DFT results

formula & space group & method & remark & result & expt. \\
\hline
pyrite CoS$_{2}$ & - & revPBE+D3 & - & G (polycrystalline average) 91.3 GPa; polycrystalline elastic modulus E 221 GPa; polycrystalline Poisson's ratio ν 0.213; stiffness matrix element C11 264 GPa; stiffness matrix element C12 61.2 GPa; stiffness matrix element C13 61.2 GPa & - \\
hcp Gd & P63/mmc & r2SCAN+D4 & - & G (polycrystalline average) 25.8 GPa; polycrystalline elastic modulus E 63.3 GPa; polycrystalline Poisson's ratio ν 0.225; stiffness matrix element C11 76.9 GPa; stiffness matrix element C12 26.6 GPa; stiffness matrix element C13 14.8 GPa & shear modulus = 22.3 GPa (low reliability), Young's modulus = 54.8 GPa (hcp, 298 K), Poisson's ratio = 0.259 (α, 298 K), C11 = 66.67 GPa (hexagonal, single crystal, 298 K), C12 = 25.6 GPa (hexagonal, single crystal, 298 K), C13 = 20.7 GPa (single crystal) \\
Cs$_{2}$W$_{3}$O$_{9}$(TeO$_{3}$) & P6$_{3}$ & revPBE & - & G (polycrystalline average) 17.1 GPa; polycrystalline elastic modulus E 44.4 GPa; polycrystalline Poisson's ratio ν 0.295; stiffness matrix element C11 111 GPa; stiffness matrix element C12 49.8 GPa; stiffness matrix element C13 16.9 GPa & - \\
diamond cubic Si & - & OFR2 & - & G (polycrystalline average) 65.8 GPa; polycrystalline elastic modulus E 160 GPa; polycrystalline Poisson's ratio ν 0.220; stiffness matrix element C11 162 GPa; stiffness matrix element C12 62.2 GPa; stiffness matrix element C13 62.2 GPa & shear modulus = 67 GPa (polycrystal, 298 K), Young's modulus = 165 GPa (single crystal, whisker), Poisson's ratio = 0.22 (298 K), C11 = 165.77 GPa (diamond, 298 K, p-type, 410 ohm cm, ultrasound), C12 = 64 GPa (cubic, single crystal, 298 K, adiabatic), C13 = 67.4 GPa (single crystal, sample axes, axes 1 and 2 not cube axes, laser ultrasonics group velocity) \\
BaMnF$_{4}$ & Cmc2$_{1}$ & PBE+D3 & - & G (polycrystalline average) 20.9 GPa; polycrystalline elastic modulus E 55.5 GPa; polycrystalline Poisson's ratio ν 0.329; stiffness matrix element C11 126 GPa; stiffness matrix element C12 38.5 GPa; stiffness matrix element C13 56.1 GPa & - \\
delafossite CuCrO$_{2}$ & - & r2SCAN+rVV10 & - & G (polycrystalline average) 59.1 GPa; polycrystalline elastic modulus E 160 GPa; polycrystalline Poisson's ratio ν 0.349; stiffness matrix element C11 238 GPa; stiffness matrix element C12 85.0 GPa; stiffness matrix element C13 145 GPa & C11 = 242 GPa (experimental value quoted from Aktas et al.) \\
spinel FeCr$_{2}$O$_{4}$ & - & r2SCAN+U & - & G (polycrystalline average) 71.6 GPa; polycrystalline elastic modulus E 191 GPa; polycrystalline Poisson's ratio ν 0.335 & shear modulus = 104.9 GPa (chromite, spinel, single crystal, 298 K) \\
orthorhombic KCN & Pmmn & DFT-r2SCAN & - & G (polycrystalline average) 6.13 GPa; polycrystalline elastic modulus E 16.5 GPa & - \\
Ca$_{5}$(PO$_{4}$)$_{3}$F & P6$_{3}$/m & DFT-PBE & - & G (polycrystalline average) 37.7 GPa; polycrystalline elastic modulus E 97.8 GPa; polycrystalline Poisson's ratio ν 0.297; stiffness matrix element C11 126 GPa; stiffness matrix element C12 36.6 GPa; stiffness matrix element C13 62.4 GPa & shear modulus = 46.6 GPa (fluorapatite), Young's modulus = 120 GPa (fluorapatite, mineral, ultrasonic), Poisson's ratio = 0.28 (apatite, powder, natural mineral, isotropic compact, extrapolated from high pressure to full density, ultrasonic wave propagation), C11 = 150.5 GPa (fluorapatite, single crystal, 298 K, natural Durango crystal, adiabatic, ultrasonic pulse superposition), C12 = 45 GPa (apatite), C13 = 56 GPa (apatite) \\
1T-TiSe$_{2}$ & P-3m1 & AM05 & - & G (polycrystalline average) 16.4 GPa; polycrystalline elastic modulus E 38.2 GPa; polycrystalline Poisson's ratio ν 0.164; stiffness matrix element C11 102 GPa; stiffness matrix element C12 20.8 GPa; stiffness matrix element C13 2.4 GPa & C11 = 120 GPa, C12 = 42 GPa (trigonal, single crystal, inelastic neutron scattering) \\
rutile FeF2 & P42/mnm & PBE+D3 & D3 may have made this false & G (polycrystalline average) 32.0 GPa; polycrystalline elastic modulus E 86.7 GPa; polycrystalline Poisson's ratio ν 0.356; stiffness matrix element C11 116 GPa; stiffness matrix element C12 90.1 GPa; stiffness matrix element C13 84.6 GPa & C11 = 121.1 GPa (298 K), C12 = 98.72 GPa (1.5 K), C13 = 93 GPa (at 1.5 K) \\
fcc Ca & Fm-3m & vdW-DF3-opt2 & - & G (polycrystalline average) 7.15 GPa; polycrystalline elastic modulus E 18.9 GPa; polycrystalline Poisson's ratio ν 0.319; stiffness matrix element C11 22.4 GPa; stiffness matrix element C12 14.9 GPa; stiffness matrix element C13 14.9 GPa & shear modulus = 7.9 GPa (α (A1), 298 K), Young's modulus = 20 GPa (fcc), Poisson's ratio = 0.3 (polycrystal, 298 K), C11 = 27 GPa, C12 = 18.2 GPa \\